{"compound": "Ti2MnCo", "space_group": "P4/mmm, tetragonal", "method": "PBE", "atomic volume [Å³ per atom]": 13}
{"compound": "A15 Nb3Ga", "space_group": "Pm-3n, cubic", "method": "LDA", "atomic volume [Å³ per atom]": 16, "observed": "volume = 17.21 Å³/atom (diffraction)"}
{"compound": "ordered Ga0.25Al0.75N", "space_group": "Cm, monoclinic", "method": "PBE", "atomic volume [Å³ per atom]": 11}
{"compound": "Ta2NbVO8", "space_group": "C222, orthorhombic", "method": "SevenNet-0 (machine-learned potential)", "atomic volume [Å³ per atom]": 13}
{"compound": "ordered In0.75Ga0.25Te", "space_group": "I-42m, tetragonal", "method": "r2SCAN", "atomic volume [Å³ per atom]": 32}
{"compound": "Sn3PtTe8", "space_group": "P-3m1, trigonal", "method": "PBE", "atomic volume [Å³ per atom]": 30}
{"compound": "LiP5", "space_group": "Pna21, orthorhombic", "method": "PET-OMAD-S (machine-learned potential)", "atomic volume [Å³ per atom]": 18, "observed": "volume = 18.74 Å³/atom (diffraction)"}
{"compound": "ordered Sn0.75Ge0.25Te0.25Se0.75", "space_group": "Cm, monoclinic", "method": "PET-OMat-S (machine-learned potential)", "atomic volume [Å³ per atom]": 29}
{"compound": "ordered Cd0.5Zn0.5AsS3", "space_group": "C2, monoclinic", "method": "PET-OMat-S+D3(BJ) (machine-learned potential)", "atomic volume [Å³ per atom]": 22}
{"compound": "hcp Re", "space_group": "P63/mmc", "method": "PW91", "atomic volume [Å³ per atom]": 15, "observed": "volume = 14.71 Å³/atom (diffraction)"}
{"compound": "CoCl2", "space_group": "P-3m1, trigonal", "method": "rev-vdW-DF2", "atomic volume [Å³ per atom]": 20, "observed": "CoCl2 (R-3m): volume = 21.09 Å³/atom (diffraction)"}
{"compound": "body-centered cubic Ni", "method": "WC", "atomic volume [Å³ per atom]": 11, "observed": "Ni (Fm-3m): volume = 10.94 Å³/atom (diffraction)"}
{"compound": "La3Si2", "space_group": "P4/mbm", "method": "PBEsol", "atomic volume [Å³ per atom]": 27}
{"compound": "LaSnPb2", "space_group": "P4/mmm, tetragonal", "method": "PBE", "atomic volume [Å³ per atom]": 30}
{"compound": "ordered ZnSe0.25S0.25Te0.5", "space_group": "P-42m, tetragonal", "method": "Stillinger-Weber (force field)", "atomic volume [Å³ per atom]": 25}
{"compound": "Ga5AlN3As3", "space_group": "Pm, monoclinic", "method": "PBEsol", "atomic volume [Å³ per atom]": 16}